r2SCANh run on Hf2ZrTiS8 in P3m1, trigonal, neutral vacant S site (site 8 of 8), 36-atom cell (remark: doubtful) finished: calculated widest gap near the Fermi level = 0.368 eV, net spin moment of the cell = 0.315 μB, largest spin moment on one atom = 0.088 μB
r²SCAN run on B3Sb2As in P3m1, trigonal finished: calculated widest gap near the Fermi level = 0.842 eV, calculated gap between filled and empty levels = 0.842 eV
PBEsol0 run on La3SeO3 in R-3 finished: calculated widest gap near the Fermi level = 2.667 eV, calculated gap between filled and empty levels = 1.282 eV
HSE run on β-magnesium molybdate, Zr incorporated on the Mo sublattice (site 1 of 2), 1 in 4 finished: calculated widest gap near the Fermi level = 2.154 eV, calculated gap between filled and empty levels = 2.109 eV, net spin moment of the cell = 2 μB, largest spin moment on one atom = 0.824 μB; vs measured: undoped MgMoO4 (C2/m): band gap = 4.97 eV (single crystal, optical absorption edge)